| Formula | Symmetry | Case | Theory | V/N [Å^3/atom] | experiment |
|---|---|---|---|---|---|
| Y2ScInN4 | #160 | (0001) in-plane biaxial strain of -4.5% | DFT-r2SCAN | 12.5 | - |
| CaMg2Sb2 | #164 | (0001) in-plane biaxial strain of +1.5% | DFT (LDA) | 27.6 | unstrained CaMg2Sb2 (P-3m1): volume 28.51 Å³/atom (diffraction) |
| ordered ZnS0.75Se0.25 | #156 | (0001) in-plane biaxial strain of +0.5% | Stillinger-Weber (force field) | 20.7 | - |
| BiIn3O6 | #146 | - | SevenNet-0 (machine-learned potential) | 14.1 | - |
| Eu2Pd2Ge | #43 | - | PBE+U | 23.8 | - |
| Hf2CN | #12 | uniaxial strain ∥ [100]: -3% | PET-OMat-S (machine-learned potential) | 11.9 | - |
| Mg3PAs | Pmm2 | +1.5% biaxial strain in the (010) plane | DFT (LDA) | 23.1 | - |
| CsFeTiF6 | #74 | - | PBE+U | 17.2 | - |
| AlBN2 | #160 | (0001) in-plane biaxial strain of -2% | PET-OMat-S (machine-learned potential) | 8.1 | - |
| W2IrAg | #25 | under 6 GPa | DFT-PBE | 15.3 | - |
| CuGeP2 | I-42d | - | DFT-PBE | 19.3 | - |
| BaSrTi2O6 | #160 | - | PET-MAD-S 1.6 (machine-learned potential) | 12.5 | - |
| ordered GaTe0.5Se0.5 | #187 | (0001) in-plane biaxial strain of -1% | PBE+D3(BJ) | 26.9 | - |
| MoC | #156 | - | DFT (LDA) | 11.4 | - |
| Tl2BiSbSe4 | C2/m | -1% biaxial strain in the (010) plane | DFT-PBEsol | 27.8 | - |
| MnBi | #194 | - | DFT (LDA) | 20.6 | volume 24.50 Å³/atom (diffraction) |
| Cs2AgScCl6 | #123 | - | DFT (LDA) | 26.6 | - |
| BiTaO4 | #65 | - | PET-OMAD-S (machine-learned potential) | 14.1 | BiTaO4 (Pnna): volume 13.72 Å³/atom (diffraction) |
| beta-GeTe | - | - | DFT-PBE | 27.3 | volume 27.16 Å³/atom (diffraction) |
| TiMnSi2 | #4 | - | PET-OMat-S (machine-learned potential) | 13.4 | - |
| ScGe2BiO6 | #38 | - | SevenNet-0 (machine-learned potential) | 15.3 | - |
| corundum-type In2O3 | R-3c | +3.6% biaxial strain in the (0001) plane | LAK | 13.7 | unstrained In2O3 (R-3c): volume 12.61 Å³/atom (diffraction) |
| CrN | I4/mmm | - | LAK | 9.3 | CrN (Fm-3m): volume 8.92 Å³/atom (diffraction) |
| rock-salt TiC | Fm-3m | - | AM05 | 9.9 | volume 10.13 Å³/atom (diffraction) |